With optB88-vdW, we obtain for AlB2-type HfB2 in P6/mmm a volume of 9.9 Å³ per atom. In the lab, HfB2 (P6/mmm) shows a volume of 9.90 Å³/atom (diffraction). With SevenNet-l3i5 (machine-learned potential), we obtain for Fe5Mo3 in Im-3m (+3.6% biaxial strain in the (111) plane) a volume of 13.2 Å³ per atom. Calculations on rhombohedral Nb4Se3 in R-3m, #166 with PBEsol yield a volume of 17.9 Å³ per atom. Calculations on orthorhombic Ni2Pt in Immm, #71 with PBEsol yield a volume of 12.1 Å³ per atom. With MACE-MPA-0 (machine-learned potential), we obtain for NiAs-type PtSn in P63/mmc (-1% uniaxial strain along [1-100]) a volume of 20.9 Å³ per atom. In the lab, unstrained PtSn (P63/mmc) shows a volume of 19.81 Å³/atom (diffraction). Calculations on CsCl-type RuSi in Pm-3m (+2% biaxial strain in the (001) plane) with optB88-vdW yield a volume of 13.3 Å³ per atom. With PET-MAD-S 1.6 (machine-learned potential), we obtain for rhombohedral BaTiO3 in R3m (+1.6% biaxial strain in the (0001) plane) a volume of 13.4 Å³ per atom. Experiment gives unstrained BaTiO3 (R3m) a volume of 12.83 Å³/atom (diffraction). Calculations on MgZnSSe in R3m with PET-MAD-S 1.6 (machine-learned potential) yield a volume of 18.4 Å³ per atom. With PBE, we obtain for triclinic Fe2BaP2O8 in P-1, #2 (+2.4% uniaxial strain along [010]) a volume of 12.7 Å³ per atom. With GFN1-xTB (tight binding), we obtain for orthorhombic ReNb2WS8 in Pmm2, #25 (remark: doubtful: it relaxed to a cell whose proportions differ from the given one's by over 8%) a volume of 16.1 Å³ per atom. Calculations on Sn3Ge3Si4 in Imm2 with LDA yield a volume of 23.8 Å³ per atom. Calculations on alpha-magnesium chloride in R-3m, #166 with PBE+D3 yield a volume of 22.6 Å³ per atom. As measured, it has a volume of 21.88 Å³/atom (diffraction). Calculations on cubic PdCo in Pm-3m, #221 with MACE-MPA-0 (machine-learned potential) yield a volume of 13.7 Å³ per atom. Calculations on triclinic Li4H4SeSO10 in P1, #1 (+0.5% uniaxial strain along [100]) with PET-MAD-S 1.6 (machine-learned potential) yield a volume of 10.7 Å³ per atom. With r2SCAN, we obtain for cubic NbAlPbLaO6 in F-43m, #216 a volume of 12.1 Å³ per atom. With rigid-ion Morse (force field), we obtain for rhombohedral ZnSiO3 (zinc metasilicate) in R32, #155 (+4.5% uniaxial strain along [11-20]) a volume of 9.1 Å³ per atom. Experiment gives unstrained ZnSiO3 (C2/c) a volume of 11.05 Å³/atom (diffraction).